We ran r²SCAN+rVV10 on tetragonal potassium zinc hydride (K3ZnH5) (I4/mcm) and found that its magnetic moment per atom is 0.00 μB/atom.
We ran r2SCAN meta-GGA on cubic copper zirconium telluride (CuZr2Te4) (Fd-3m) and found that its atomic volume is 28.7 Å³/atom.
When ilmenite-type TiSnO3 (R-3) is calculated with HSE06 hybrid DFT, the calculated band gap Eg is 2.18 eV. In experiments on it, the band gap is 1.82 eV (powder, diffuse reflectance).
When rhombohedral bismuth telluride (R-3m) is calculated with r²SCAN with spin-orbit coupling, the E_inv (r2SCAN, negative for inverted bands) is -0.23 eV.
When hexagonal lithium germanide (Li3Ge) (P6_3/mmc) is calculated with r2SCAN meta-GGA, the magnetic moment per atom is 0.00 μB/atom.
When cubic LiCa2Tl intermetallic (Fm-3m) is calculated with r2SCAN meta-GGA, the formation enthalpy is -0.36 eV atom⁻¹.
When B33 ZrNi is calculated with DFT (PBEsol), the magnetic moment per atom is 0.00 μB/atom.
When rhombohedral zinc gallium rhodium oxide (Zn3GaRhO6) (R3m) is calculated with HSE06 hybrid DFT, the calculated band gap Eg is 2.31 eV.